Relaxed structures from a DFT study of interstitial Mn in HfO2 (P21/c)

They can include metastable forms and reference structures, such as a clean host or a free molecule. Learned potentials proposed many of the starting structures, and made any amorphous part.

A periodic cell (Hf24MnO48, charge +3, atomic moments summing to 3.8 μB), relaxed in r2SCAN with forces of up to 0.20 eV/Å left:
73
Lattice="5.9776 -5.1817 -5.2301 5.9776 5.1817 -5.2301 3.3847 0 10.4407" pbc="T T T"
O 8.462 0.881 -7.007
Hf 10.128 -0.227 -6.692
Hf 7.239 -2.706 -6.334
Hf 7.275 2.36 -6.339
O 9.003 -1.759 -6.011
O 10.861 1.244 -5.304
O 6.254 -1.24 -5.155
O 11.343 -1.279 -5.102
O 6.287 3.986 -5.093
O 8.053 -3.57 -4.43
O 8.112 1.764 -4.447
Hf 9.84 -2.355 -4.119
Hf 9.876 2.711 -4.124
Hf 6.987 0.232 -3.767
Hf 12.035 0.19 -3.687
Hf 6.591 -4.957 -3.504
O 8.653 -0.876 -3.451
O 5.38 1.337 -2.774
O 10.451 1.31 -2.714
O 5.2 -3.794 -2.642
O 5.937 -1.384 -2.587
O 10.943 -1.349 -2.496
O 5.756 3.848 -2.455
O 7.596 -4.346 -1.808
O 7.624 0.835 -1.822
O 12.755 0.864 -1.804
Hf 4.546 -0.221 -1.727
O 2.547 0.81 -1.679
Hf 9.365 -0.224 -1.516
Hf 14.457 -0.205 -1.538
Hf 6.503 2.378 -1.078
Hf 6.495 -2.812 -1.039
O 8.199 3.454 -0.872
O 8.21 -1.751 -0.817
O 3.084 -1.606 -0.798
O 4.848 1.198 -0.135
O 9.994 1.258 -0.126
Mn 2.584 0.004 0.002
O 5.416 -1.28 0.062
O 10.505 -1.254 0.108
O 7.215 -3.466 0.819
O 7.179 1.742 0.79
O 12.29 1.754 0.799
Hf 8.932 -2.368 1.081
Hf 8.926 2.802 1.066
Hf 6.043 0.208 1.52
Hf 11.135 0.228 1.499
O 2.613 -0.805 1.681
O 7.744 -0.86 1.786
O 12.875 -0.832 1.804
O 7.776 4.315 1.801
O 9.625 -3.837 2.518
O 4.436 1.327 2.488
O 9.557 1.354 2.478
O 4.896 -1.341 2.694
O 10.049 -1.305 2.697
O 10.086 3.859 2.725
O 6.745 0.87 3.411
Hf 3.396 -0.179 3.706
Hf 8.465 -0.186 3.669
Hf 5.59 -2.81 4.132
Hf 5.596 2.383 4.147
O 7.307 -1.711 4.393
O 7.342 3.443 4.422
O 9.107 -3.899 5.15
O 4.029 1.247 5.112
O 9.157 1.283 5.084
O 4.515 -1.243 5.331
O 6.322 1.73 6.084
Hf 8.027 -2.366 6.251
Hf 8.018 2.807 6.29
Hf 5.148 0.183 6.737
O 6.925 -0.833 7.021

A periodic cell (Hf24MnO48, atomic moments summing to 2.8 μB), relaxed in r2SCAN with forces of up to 0.20 eV/Å left:
73
Lattice="5.9776 -5.1817 -5.2301 5.9776 5.1817 -5.2301 3.3847 0 10.4407" pbc="T T T"
O 8.454 0.835 -7.053
Hf 10.186 -0.21 -6.776
Hf 7.294 -2.795 -6.334
Hf 7.307 2.365 -6.334
O 9.028 -1.725 -6.05
O 10.857 1.248 -5.362
O 6.223 -1.25 -5.149
O 11.358 -1.225 -5.139
O 6.197 3.912 -5.126
O 8.049 1.7 -4.464
O 7.974 -3.346 -4.343
Hf 9.776 -2.268 -4.152
Hf 9.795 2.75 -4.199
Hf 6.868 0.225 -3.73
Hf 12.01 0.223 -3.719
O 8.606 -0.797 -3.438
O 5.309 1.334 -2.761
O 5.257 -3.842 -2.731
O 10.437 1.331 -2.747
O 5.824 -1.359 -2.557
O 10.911 -1.321 -2.513
O 5.759 3.839 -2.504
O 7.598 -4.355 -1.818
O 2.504 0.876 -1.806
O 7.608 0.875 -1.821
O 12.738 0.869 -1.827
Hf 4.252 -0.234 -1.603
Hf 9.33 -0.201 -1.541
Hf 14.448 -0.225 -1.548
Hf 6.454 -2.808 -1.121
Hf 6.438 2.374 -1.095
O 3.071 -1.799 -0.872
O 8.185 -1.743 -0.85
O 8.152 3.45 -0.8
O 4.87 1.281 -0.145
O 9.981 1.257 -0.14
O 5.427 -1.289 0.058
O 10.475 -1.261 0.092
O 7.195 -3.465 0.778
Mn 3.376 0.301 0.768
O 7.183 1.722 0.789
O 12.292 1.721 0.778
Hf 8.909 -2.382 1.059
Hf 8.901 2.796 1.078
Hf 0.814 0.198 1.541
Hf 6.026 0.201 1.513
Hf 11.124 0.211 1.495
O 7.737 -0.889 1.785
O 12.841 -0.867 1.764
O 7.736 4.309 1.791
O 2.493 -1.034 1.853
O 9.551 -3.852 2.475
O 4.413 1.35 2.459
O 9.544 1.325 2.469
O 4.9 -1.336 2.723
O 10.046 -1.346 2.7
O 10.043 3.844 2.711
O 6.739 0.858 3.402
Hf 3.342 -0.247 3.728
Hf 8.471 -0.22 3.672
Hf 5.578 -2.81 4.118
Hf 5.572 2.373 4.118
O 7.297 -1.73 4.385
O 7.286 3.447 4.386
O 9.113 -3.929 5.08
O 4 1.24 5.091
O 9.104 1.251 5.079
O 4.488 -1.264 5.335
O 6.299 1.724 6.013
Hf 8.041 -2.377 6.272
Hf 8.024 2.795 6.282
Hf 5.138 0.21 6.738
O 6.854 -0.877 6.98

A periodic cell (Hf24MnO48, atomic moments summing to 2.9 μB), relaxed in r2SCAN:
73
Lattice="5.9776 -5.1817 -5.2301 5.9776 5.1817 -5.2301 3.3847 0 10.4407" pbc="T T T"
O 8.448 0.829 -7.028
Hf 10.168 -0.218 -6.723
Hf 7.283 -2.813 -6.291
Hf 7.291 2.346 -6.334
O 9.016 -1.728 -6.012
O 10.855 1.248 -5.322
O 6.232 -1.249 -5.149
O 11.352 -1.243 -5.107
O 6.207 3.893 -5.1
O 8.072 1.726 -4.456
O 8.021 -3.404 -4.35
Hf 9.805 2.808 -4.176
Hf 9.797 -2.343 -4.133
Hf 6.92 0.216 -3.748
Hf 12.005 0.223 -3.698
Hf 6.735 -4.985 -3.592
O 8.641 -0.827 -3.441
O 5.365 1.339 -2.776
O 5.225 -3.816 -2.673
O 10.437 1.346 -2.727
O 5.885 -1.37 -2.568
O 10.921 -1.337 -2.505
O 5.746 3.839 -2.465
O 2.619 0.956 -1.885
O 7.599 -4.335 -1.781
O 7.621 0.858 -1.814
O 12.736 0.864 -1.803
Hf 4.376 -0.2 -1.657
Hf 9.345 -0.211 -1.531
Hf 14.46 -0.211 -1.526
Hf 6.453 -2.805 -1.081
Hf 6.471 2.38 -1.086
O 3.083 -1.767 -0.879
O 8.198 -1.744 -0.83
O 8.17 3.461 -0.791
O 4.896 1.284 -0.139
O 9.98 1.256 -0.128
Mn 2.579 0.015 0.003
O 5.449 -1.276 0.06
O 10.491 -1.258 0.1
O 7.2 -3.458 0.814
O 7.191 1.732 0.805
O 12.274 1.741 0.801
Hf 8.919 -2.377 1.075
Hf 8.911 2.812 1.084
Hf 6.012 0.209 1.498
Hf 11.127 0.209 1.503
O 7.736 -0.866 1.774
O 12.849 -0.862 1.786
O 7.75 4.318 1.81
O 2.52 -0.958 1.873
O 9.572 -3.866 2.508
O 4.419 1.325 2.476
O 9.551 1.335 2.476
O 4.924 -1.318 2.694
O 10.035 -1.349 2.699
O 10.075 3.855 2.725
O 6.744 0.862 3.391
Hf 3.359 -0.22 3.699
Hf 8.467 -0.225 3.669
Hf 5.576 -2.806 4.128
Hf 5.582 2.367 4.117
O 7.294 -1.726 4.386
O 7.301 3.448 4.396
O 9.04 -3.907 5.14
O 9.12 1.242 5.077
O 4.01 1.252 5.106
O 4.506 -1.254 5.325
O 6.323 1.717 5.99
Hf 8.043 -2.381 6.28
Hf 8.022 2.798 6.287
Hf 5.157 0.218 6.733
O 6.894 -0.853 6.98

A periodic cell (Hf24MnO48, charge -3), relaxed in HSE06 with forces of up to 0.13 eV/Å left:
73
Lattice="5.9776 -5.1817 -5.2301 5.9776 5.1817 -5.2301 3.3847 0 10.4407" pbc="T T T"
O 8.549 1.015 -7.257
Hf 10.06 -0.235 -6.673
Hf 7.319 -2.86 -6.334
O 9.172 -2.04 -6.323
Hf 7.35 2.318 -6.269
O 10.773 1.302 -5.307
O 11.593 -1.353 -5.225
O 6.172 -1.335 -5.149
O 6.226 3.927 -5.141
O 8.017 -3.435 -4.468
Hf 9.819 -2.238 -4.296
O 7.968 1.945 -4.254
Mn 9.313 0.373 -4.223
Hf 6.921 0.158 -3.751
Hf 11.898 0.119 -3.732
O 8.434 -1.127 -3.257
O 5.317 -3.851 -2.722
O 5.258 1.327 -2.738
O 10.378 1.387 -2.729
O 5.816 3.835 -2.568
O 5.747 -1.373 -2.497
O 11.011 -1.379 -2.445
O 7.612 -4.317 -1.804
O 2.438 0.724 -1.793
O 7.581 0.773 -1.775
O 12.727 0.84 -1.846
Hf 9.326 -0.259 -1.609
Hf 14.436 -0.267 -1.569
Hf 4.254 -0.208 -1.546
Hf 6.462 2.359 -1.175
Hf 6.424 -2.828 -1.071
O 8.256 3.39 -0.899
O 8.138 -1.758 -0.767
O 3.082 -1.733 -0.798
O 4.917 1.232 -0.134
O 10.003 1.223 -0.132
O 10.457 -1.312 0.098
O 5.4 -1.226 0.104
O 12.314 1.69 0.703
O 7.154 -3.493 0.794
O 7.232 1.691 0.767
Hf 8.863 -2.395 1.071
Hf 3.812 -2.248 1.105
Hf 8.922 2.768 1.054
Hf 0.872 0.236 1.515
Hf 11.118 0.199 1.454
Hf 6.019 0.263 1.51
O 12.811 -0.887 1.744
O 7.72 -0.892 1.813
O 2.654 -0.737 1.777
O 7.755 4.251 1.784
O 9.549 -3.877 2.48
O 9.543 1.283 2.472
O 4.478 1.354 2.499
O 4.948 -1.297 2.72
O 10.054 -1.35 2.71
O 10.053 3.775 2.717
O 6.784 0.87 3.407
Hf 3.363 -0.191 3.679
Hf 8.491 -0.238 3.686
Hf 5.584 -2.835 4.101
Hf 5.572 2.345 4.144
O 7.275 -1.729 4.384
O 7.303 3.426 4.419
O 9.083 -3.964 5.084
O 3.998 1.226 5.116
O 9.117 1.243 5.079
O 4.518 -1.277 5.328
O 6.317 1.684 6.048
Hf 8.037 -2.407 6.298
Hf 8.051 2.812 6.323
Hf 5.146 0.173 6.747
O 6.86 -0.903 7

A periodic cell (Hf24MnO48, charge +1, net moment 4 μB), relaxed in HSE06 with forces of up to 0.14 eV/Å left:
73
Lattice="5.9776 -5.1817 -5.2301 5.9776 5.1817 -5.2301 3.3847 0 10.4407" pbc="T T T"
O 8.447 0.834 -7.026
Hf 10.158 -0.22 -6.724
Hf 7.268 -2.745 -6.325
Hf 7.301 2.36 -6.337
O 9.014 -1.737 -6.027
O 10.852 1.245 -5.317
O 6.235 -1.246 -5.154
O 11.338 -1.257 -5.112
O 6.229 3.922 -5.104
O 8.006 -3.407 -4.359
O 8.074 1.736 -4.443
Hf 9.787 -2.358 -4.131
Hf 9.82 2.743 -4.145
Hf 6.93 0.219 -3.747
Hf 12.011 0.198 -3.699
Hf 6.716 -4.975 -3.565
O 8.642 -0.831 -3.444
O 5.355 1.338 -2.768
O 5.224 -3.814 -2.673
O 10.437 1.324 -2.725
O 5.887 -1.371 -2.569
O 10.916 -1.344 -2.505
O 5.754 3.841 -2.472
O 7.589 -4.343 -1.77
O 2.547 0.903 -1.828
O 7.613 0.854 -1.815
O 12.736 0.855 -1.807
Hf 4.396 -0.211 -1.68
Hf 9.342 -0.216 -1.527
Hf 14.454 -0.214 -1.535
Hf 6.452 -2.805 -1.07
Hf 6.466 2.379 -1.078
O 3.098 -1.767 -0.874
O 8.182 -1.742 -0.825
O 8.175 3.453 -0.815
O 4.874 1.257 -0.134
O 9.99 1.257 -0.128
Mn 2.582 0.009 0.003
O 5.382 -1.262 0.077
O 10.481 -1.258 0.099
O 7.182 -3.45 0.819
O 7.184 1.734 0.802
O 12.291 1.738 0.794
Hf 8.908 -2.376 1.073
Hf 8.916 2.805 1.074
Hf 6.017 0.211 1.507
Hf 11.13 0.214 1.499
O 2.585 -0.907 1.821
O 7.737 -0.856 1.777
O 12.857 -0.858 1.787
O 7.756 4.317 1.801
O 9.572 -3.841 2.501
O 4.424 1.322 2.483
O 9.556 1.342 2.476
O 4.923 -1.343 2.7
O 10.035 -1.325 2.697
O 10.069 3.858 2.719
O 6.738 0.863 3.4
Hf 3.369 -0.217 3.701
Hf 8.461 -0.199 3.671
Hf 5.587 -2.808 4.129
Hf 5.577 2.374 4.127
O 7.313 -1.733 4.382
O 7.307 3.447 4.399
O 9.113 -3.922 5.122
O 4.009 1.25 5.108
O 9.134 1.256 5.083
O 4.507 -1.252 5.324
O 6.319 1.724 6.016
Hf 8.044 -2.382 6.268
Hf 8.026 2.801 6.28
Hf 5.147 0.214 6.732
O 6.905 -0.844 6.972

A periodic cell (Hf24MnO48, net moment 1 μB), relaxed in HSE06 with forces of up to 0.12 eV/Å left:
73
Lattice="5.9776 -5.1817 -5.2301 5.9776 5.1817 -5.2301 3.3847 0 10.4407" pbc="T T T"
O 8.46 0.885 -7.019
Hf 10.177 -0.208 -6.74
Hf 7.285 -2.823 -6.286
Hf 7.288 2.393 -6.3
O 9.021 -1.733 -6.026
O 10.851 1.263 -5.333
O 6.231 -1.258 -5.153
O 11.357 -1.237 -5.123
O 6.082 3.85 -5.099
O 8.072 1.77 -4.432
O 8.01 -3.367 -4.33
Hf 9.801 -2.343 -4.142
Hf 6.93 0.22 -3.756
Hf 12.002 0.225 -3.708
O 8.658 -0.806 -3.459
O 5.359 1.321 -2.771
O 5.226 -3.83 -2.696
O 10.44 1.354 -2.735
O 5.908 -1.388 -2.59
O 10.916 -1.338 -2.511
O 5.741 3.817 -2.48
O 7.586 -4.37 -1.802
O 7.614 0.847 -1.816
O 2.621 0.897 -1.766
O 12.734 0.869 -1.818
Hf 4.405 -0.237 -1.654
Hf 9.345 -0.211 -1.536
Hf 14.438 -0.229 -1.525
Hf 6.472 -2.829 -1.113
Hf 6.465 2.376 -1.093
O 8.215 -1.763 -0.848
O 3.041 -1.641 -0.798
O 8.188 3.438 -0.834
O 4.903 1.26 -0.126
O 9.982 1.255 -0.128
O 5.484 -1.293 0.049
O 10.48 -1.258 0.106
Mn 2.758 0.168 0.099
O 7.207 -3.472 0.797
O 7.19 1.731 0.799
O 12.276 1.728 0.787
Hf 3.854 -2.348 1.041
Hf 8.919 -2.386 1.074
Hf 8.904 2.8 1.078
Hf 0.761 0.153 1.541
Hf 6.015 0.201 1.499
Hf 11.116 0.218 1.516
O 2.575 -0.863 1.793
O 7.743 -0.868 1.774
O 12.824 -0.867 1.804
O 7.745 4.311 1.802
O 9.593 -3.868 2.509
O 4.425 1.328 2.479
O 9.549 1.341 2.484
O 10.04 -1.353 2.711
O 4.919 -1.318 2.691
O 10.055 3.85 2.728
O 6.744 0.862 3.391
Hf 3.347 -0.203 3.695
Hf 8.47 -0.221 3.673
Hf 5.576 -2.806 4.126
Hf 5.562 2.36 4.12
O 7.29 -1.72 4.392
O 7.245 3.449 4.403
O 9.039 -3.911 5.112
O 3.997 1.238 5.109
O 9.13 1.238 5.084
O 4.5 -1.253 5.336
O 6.29 1.687 6.02
Hf 8.048 -2.4 6.277
Hf 7.98 2.782 6.31
Hf 5.146 0.181 6.757
O 6.883 -0.884 7.008

A periodic cell (Hf24MnO48, net moment 3 μB), relaxed in HSE06 with forces of up to 0.13 eV/Å left:
73
Lattice="5.9776 -5.1817 -5.2301 5.9776 5.1817 -5.2301 3.3847 0 10.4407" pbc="T T T"
O 8.453 0.849 -7.025
Hf 10.174 -0.22 -6.736
Hf 7.291 -2.835 -6.271
Hf 7.308 2.377 -6.322
O 9.021 -1.73 -6.01
O 10.856 1.253 -5.324
O 6.222 -1.248 -5.156
O 11.357 -1.243 -5.115
O 6.146 3.871 -5.1
O 8.072 1.742 -4.442
O 7.975 -3.307 -4.277
Hf 9.818 2.768 -4.158
Hf 9.793 -2.321 -4.122
Hf 6.924 0.215 -3.762
Hf 6.748 -4.984 -3.668
Hf 12.014 0.212 -3.695
O 8.664 -0.783 -3.448
O 5.373 1.334 -2.787
O 5.229 -3.828 -2.683
O 10.44 1.335 -2.724
O 5.903 -1.387 -2.587
O 10.917 -1.339 -2.503
O 5.746 3.832 -2.482
O 2.643 0.939 -1.876
O 7.585 -4.361 -1.79
O 7.604 0.848 -1.806
O 12.743 0.863 -1.813
Hf 4.379 -0.212 -1.724
Hf 9.338 -0.209 -1.524
Hf 14.467 -0.223 -1.524
Hf 6.459 -2.82 -1.095
Hf 6.453 2.379 -1.09
O 8.193 -1.752 -0.835
O 3.071 -1.712 -0.835
O 8.169 3.441 -0.811
O 4.855 1.264 -0.128
O 9.979 1.253 -0.125
O 5.396 -1.262 0.067
O 10.478 -1.263 0.102
Mn 2.8 0.175 0.109
O 7.192 -3.456 0.809
O 7.175 1.731 0.798
O 12.269 1.732 0.797
Hf 8.92 -2.386 1.081
Hf 8.908 2.798 1.078
Hf 6.017 0.203 1.504
Hf 11.118 0.206 1.513
O 2.572 -0.938 1.835
O 7.741 -0.865 1.769
O 12.836 -0.87 1.795
O 7.754 4.312 1.804
O 9.579 -3.873 2.515
O 4.419 1.322 2.48
O 9.552 1.335 2.478
O 10.033 -1.36 2.704
O 4.922 -1.335 2.7
O 10.07 3.85 2.718
O 6.743 0.858 3.387
Hf 3.349 -0.223 3.699
Hf 8.476 -0.223 3.673
Hf 5.584 -2.81 4.131
Hf 5.574 2.36 4.12
O 7.292 -1.725 4.383
O 7.276 3.452 4.395
O 9.007 -3.902 5.136
O 3.998 1.244 5.111
O 9.136 1.244 5.073
O 4.493 -1.257 5.327
O 6.31 1.698 5.988
Hf 8.05 -2.399 6.271
Hf 8.006 2.793 6.29
Hf 5.146 0.206 6.735
O 6.885 -0.871 6.964

A periodic cell (Hf24MnO48, charge +4, net moment 3 μB), relaxed in DD-RSH-CAM with forces of up to 0.16 eV/Å left:
73
Lattice="5.9776 -5.1817 -5.2301 5.9776 5.1817 -5.2301 3.3847 0 10.4407" pbc="T T T"
O 8.471 0.916 -7.014
Hf 10.115 -0.228 -6.697
Hf 7.289 2.404 -6.331
O 8.989 -1.751 -5.979
O 10.879 1.22 -5.297
O 6.242 -1.224 -5.169
O 11.324 -1.35 -5.124
O 6.333 4.031 -5.115
O 8.129 1.794 -4.454
O 8.038 -3.578 -4.43
Hf 9.822 -2.329 -4.078
Hf 9.903 2.709 -4.138
Hf 7.001 0.246 -3.776
Hf 12.041 0.178 -3.687
Hf 6.594 -4.953 -3.526
O 8.653 -0.861 -3.442
O 5.374 1.333 -2.714
O 10.467 1.32 -2.712
O 5.211 -3.807 -2.647
O 5.953 -1.405 -2.629
O 10.932 -1.327 -2.494
O 5.753 3.858 -2.485
O 7.639 0.853 -1.855
O 7.606 -4.366 -1.826
Hf 4.548 -0.296 -1.799
O 12.767 0.874 -1.835
O 2.502 0.79 -1.632
Hf 9.365 -0.212 -1.507
Hf 14.466 -0.194 -1.546
Hf 6.587 2.445 -1.142
Hf 6.518 -2.828 -1.039
O 8.229 3.451 -0.91
O 8.225 -1.755 -0.817
O 3.096 -1.501 -0.741
O 9.982 1.262 -0.115
O 5.469 -1.319 0.047
Mn 2.763 0.135 0.041
O 4.409 0.932 0.006
O 10.506 -1.251 0.11
O 7.038 1.716 0.705
O 7.241 -3.497 0.797
O 12.297 1.728 0.765
Hf 8.935 -2.373 1.076
Hf 8.911 2.781 1.071
Hf 11.135 0.228 1.506
O 2.673 -0.724 1.632
Hf 6.046 0.15 1.573
O 7.749 -0.868 1.81
O 12.856 -0.85 1.831
O 7.755 4.273 1.806
O 9.634 -3.837 2.51
O 4.463 1.357 2.534
O 9.553 1.358 2.484
O 4.889 -1.334 2.695
O 10.041 -1.3 2.695
O 10.063 3.854 2.706
O 6.766 0.885 3.401
Hf 8.478 -0.172 3.683
Hf 3.418 -0.133 3.705
Hf 5.591 -2.814 4.133
Hf 10.619 -2.691 4.096
Hf 5.608 2.401 4.156
O 7.292 -1.695 4.4
O 7.357 3.459 4.451
O 9.109 -3.88 5.138
O 4.061 1.253 5.127
O 9.186 1.314 5.105
O 4.475 -1.252 5.339
O 6.342 1.708 6.089
Hf 8.031 -2.394 6.217
Hf 8.007 2.802 6.295
Hf 5.13 0.171 6.737
O 6.9 -0.879 7.034

A periodic cell (Hf24MnO48, charge +3, net moment 4 μB), relaxed in DD-RSH-CAM with forces of up to 0.14 eV/Å left:
73
Lattice="5.9776 -5.1817 -5.2301 5.9776 5.1817 -5.2301 3.3847 0 10.4407" pbc="T T T"
O 8.475 0.908 -7.026
Hf 10.125 -0.221 -6.694
Hf 7.249 -2.708 -6.334
Hf 7.289 2.385 -6.336
O 8.994 -1.735 -5.984
O 10.87 1.243 -5.303
O 6.242 -1.24 -5.161
O 11.333 -1.291 -5.1
O 6.255 3.976 -5.085
O 8.121 1.766 -4.46
O 8.055 -3.56 -4.424
Hf 9.833 -2.344 -4.102
Hf 9.879 2.713 -4.133
Hf 6.992 0.233 -3.777
Hf 12.039 0.186 -3.684
Hf 6.605 -4.974 -3.518
O 8.652 -0.866 -3.436
O 5.386 1.329 -2.777
O 5.217 -3.81 -2.651
O 10.46 1.313 -2.715
O 5.935 -1.393 -2.605
O 10.928 -1.343 -2.492
O 5.744 3.847 -2.456
O 7.592 -4.355 -1.812
Hf 4.548 -0.242 -1.755
O 7.615 0.838 -1.832
O 12.764 0.876 -1.823
O 2.554 0.818 -1.665
Hf 9.356 -0.217 -1.512
Hf 14.456 -0.206 -1.533
Hf 6.495 2.38 -1.078
Hf 6.502 -2.818 -1.041
O 8.188 3.45 -0.87
O 8.208 -1.75 -0.811
O 3.08 -1.553 -0.764
O 4.793 1.159 -0.122
O 10 1.261 -0.125
Mn 2.69 0.077 0.035
O 5.419 -1.292 0.055
O 10.491 -1.256 0.111
O 7.221 -3.479 0.805
O 7.162 1.731 0.772
O 12.304 1.731 0.771
Hf 8.93 -2.374 1.08
Hf 8.915 2.795 1.064
Hf 6.04 0.196 1.525
Hf 11.136 0.226 1.5
O 2.621 -0.777 1.673
O 7.742 -0.867 1.796
O 12.859 -0.852 1.826
O 7.768 4.301 1.815
O 9.636 -3.835 2.517
O 4.444 1.328 2.494
O 9.568 1.355 2.476
O 4.884 -1.341 2.691
O 10.041 -1.305 2.7
O 10.071 3.865 2.73
O 6.752 0.879 3.394
Hf 3.387 -0.176 3.705
Hf 8.466 -0.178 3.668
Hf 5.591 -2.807 4.131
Hf 5.593 2.381 4.148
O 7.301 -1.702 4.402
O 7.323 3.455 4.435
O 9.125 -3.902 5.147
O 4.036 1.244 5.116
O 9.177 1.288 5.078
O 4.495 -1.248 5.335
O 6.33 1.707 6.066
Hf 8.033 -2.382 6.236
Hf 8.014 2.805 6.286
Hf 5.146 0.179 6.747
O 6.915 -0.863 7.033

A periodic cell (Hf24MnO48, charge +2, net moment 3 μB), relaxed in DD-RSH-CAM:
73
Lattice="5.9776 -5.1817 -5.2301 5.9776 5.1817 -5.2301 3.3847 0 10.4407" pbc="T T T"
O 8.476 0.881 -7.03
Hf 10.155 -0.215 -6.714
Hf 7.263 -2.722 -6.324
Hf 7.29 2.36 -6.33
O 9.013 -1.733 -6.01
O 10.869 1.26 -5.317
O 6.245 -1.256 -5.142
O 11.341 -1.257 -5.107
O 6.228 3.933 -5.093
O 8.079 -3.526 -4.429
O 8.102 1.737 -4.448
Hf 9.825 -2.356 -4.129
Hf 9.852 2.726 -4.135
Hf 6.961 0.219 -3.745
Hf 12.035 0.197 -3.692
Hf 6.678 -4.973 -3.563
O 8.64 -0.875 -3.429
O 5.374 1.332 -2.761
O 5.244 -3.811 -2.669
O 10.46 1.315 -2.723
O 5.894 -1.367 -2.561
O 10.926 -1.342 -2.498
O 5.763 3.853 -2.468
O 7.604 -4.333 -1.812
O 7.635 0.857 -1.83
O 12.761 0.873 -1.818
Hf 4.46 -0.205 -1.666
O 2.541 0.825 -1.702
Hf 9.357 -0.216 -1.52
Hf 14.456 -0.211 -1.53
Hf 6.485 -2.805 -1.057
Hf 6.497 2.386 -1.081
O 3.057 -1.65 -0.798
O 8.195 -1.733 -0.804
O 8.199 3.467 -0.844
O 4.907 1.253 -0.135
O 10.013 1.261 -0.127
Mn 2.581 0.003 0.001
O 5.389 -1.264 0.073
O 10.487 -1.257 0.109
O 7.211 -3.467 0.804
O 7.208 1.733 0.784
O 12.306 1.736 0.785
Hf 8.923 -2.375 1.079
Hf 8.929 2.803 1.07
Hf 6.043 0.215 1.513
Hf 11.142 0.221 1.502
O 2.619 -0.82 1.704
O 7.739 -0.869 1.799
O 12.864 -0.854 1.813
O 7.768 4.31 1.815
O 9.622 -3.835 2.512
O 4.453 1.327 2.481
O 9.573 1.346 2.48
O 4.9 -1.342 2.7
O 10.039 -1.311 2.706
O 10.069 3.859 2.732
O 6.754 0.876 3.397
Hf 3.387 -0.184 3.694
Hf 8.464 -0.193 3.674
Hf 5.598 -2.803 4.133
Hf 5.592 2.382 4.142
O 7.311 -1.711 4.408
O 7.313 3.453 4.428
O 9.134 -3.913 5.139
O 4.031 1.247 5.107
O 9.159 1.261 5.088
O 4.513 -1.243 5.336
O 6.323 1.718 6.056
Hf 8.037 -2.373 6.269
Hf 8.024 2.8 6.293
Hf 5.157 0.188 6.748
O 6.917 -0.846 7.025

A periodic cell (Hf24MnO48, charge +1, net moment 2 μB), relaxed in DD-RSH-CAM with forces of up to 0.14 eV/Å left:
73
Lattice="5.9776 -5.1817 -5.2301 5.9776 5.1817 -5.2301 3.3847 0 10.4407" pbc="T T T"
O 8.462 0.871 -7.039
Hf 10.156 -0.211 -6.724
Hf 7.279 -2.78 -6.306
Hf 7.279 2.351 -6.328
O 9.006 -1.722 -6.01
O 10.859 1.264 -5.326
O 6.229 -1.265 -5.145
O 11.337 -1.244 -5.111
O 6.178 3.898 -5.097
O 8.081 1.722 -4.459
O 8.067 -3.491 -4.416
Hf 9.812 2.778 -4.163
Hf 9.81 -2.35 -4.14
Hf 6.932 0.209 -3.744
Hf 12.014 0.214 -3.7
Hf 6.708 -4.987 -3.6
O 8.628 -0.867 -3.432
O 5.365 1.333 -2.769
O 5.237 -3.817 -2.679
O 10.444 1.336 -2.735
O 5.874 -1.369 -2.563
O 10.911 -1.338 -2.505
O 5.743 3.847 -2.471
O 7.596 -4.327 -1.813
O 2.582 0.878 -1.771
O 7.625 0.86 -1.833
O 12.742 0.875 -1.821
Hf 4.405 -0.198 -1.645
Hf 9.341 -0.213 -1.531
Hf 14.441 -0.215 -1.531
Hf 6.467 -2.8 -1.076
Hf 6.486 2.387 -1.092
O 3.043 -1.684 -0.816
O 8.191 -1.735 -0.813
O 8.185 3.469 -0.825
O 4.924 1.281 -0.142
O 9.996 1.258 -0.133
Mn 2.574 0.004 0.001
O 5.409 -1.272 0.067
O 10.475 -1.259 0.104
O 7.204 -3.47 0.797
O 7.205 1.728 0.784
O 12.284 1.73 0.78
Hf 8.914 -2.382 1.074
Hf 8.912 2.805 1.072
Hf 6.03 0.212 1.502
Hf 11.129 0.213 1.502
O 2.553 -0.881 1.763
O 7.731 -0.876 1.792
O 12.844 -0.864 1.806
O 7.748 4.308 1.815
O 9.602 -3.858 2.512
O 4.441 1.328 2.472
O 9.56 1.336 2.476
O 4.893 -1.325 2.688
O 10.028 -1.338 2.707
O 10.053 3.852 2.73
O 6.747 0.872 3.385
Hf 3.36 -0.192 3.685
Hf 8.457 -0.215 3.671
Hf 5.58 -2.801 4.127
Hf 5.58 2.372 4.129
O 7.289 -1.713 4.405
O 7.285 3.453 4.417
O 9.086 -3.911 5.133
O 4.015 1.244 5.101
O 9.138 1.243 5.08
O 4.499 -1.247 5.332
O 6.309 1.707 6.024
Hf 8.029 -2.381 6.276
Hf 8.007 2.793 6.294
Hf 5.155 0.19 6.746
O 6.894 -0.861 7.017
